{"compound": "orthorhombic perovskite SrZrO3", "space_group": "#62", "system": "biaxially strained by +2% in the (001) plane", "method": "GAM", "mean electronic relative permittivity": 4.536, "long-wavelength refractive index (mean over directions)": 2.130}
{"compound": "orthorhombic Ti2MoAl5", "space_group": "#25", "method": "r²SCAN", "resistivity at 300 K [μΩ cm]": 48.2}
{"compound": "SrPd2Pt2Ag", "space_group": "Imm2", "method": "PBEsol", "lattice constant a [Å]": 5.322, "lattice constant b [Å]": 5.355, "lattice constant c [Å]": 7.561, "density [g/cm³]": 12.31, "mean distance to the nearest neighbour [Å]": 2.815}
{"compound": "GeSi2", "space_group": "I41/amd", "method": "HSEsol", "calculated band gap [eV]": 0.99}
{"compound": "SnSi5", "space_group": "Cmc21", "method": "MGGAC", "mean electron effective mass [electron masses]": 0.29}
{"compound": "monoclinic BaPtO3", "space_group": "#12", "method": "r2SCAN-L", "volume [Å³ per atom]": 15.5}
{"compound": "A15 Ti3Ir", "space_group": "Pm-3n", "method": "PET-OMat-S (machine-learned potential)", "volume [Å³ per atom]": 15.8, "experiment": "volume 15.64 Å³/atom (diffraction)"}
{"compound": "rhombohedral LaScIn2O6", "space_group": "#148", "method": "PBEsol", "shear modulus (Hill average) [GPa]": 55.01, "Young's modulus (Hill average) [GPa]": 144.0, "elastic constant C11 [GPa]": 229.8, "elastic constant C12 [GPa]": 98.20, "elastic constant C13 [GPa]": 74.32}
{"compound": "tetragonal CaCu2SiS4", "space_group": "#121", "system": "uniaxial strain ∥ [100]: +1.6%", "method": "LDA", "volume [Å³ per atom]": 18.7}
{"compound": "AgH4MoNO4", "space_group": "I-4", "method": "LDA", "remark": "doubtful", "hole mass (harmonic mean over directions) [m_e]": 5.939}
{"compound": "Ca2Ag", "space_group": "I4/mcm", "method": "r²SCAN", "volume [Å³ per atom]": 31.1}
{"compound": "Pt3Ni2Au", "space_group": "P4/mmm", "method": "r²SCAN", "remark": "doubtful", "volume [Å³ per atom]": 14.2}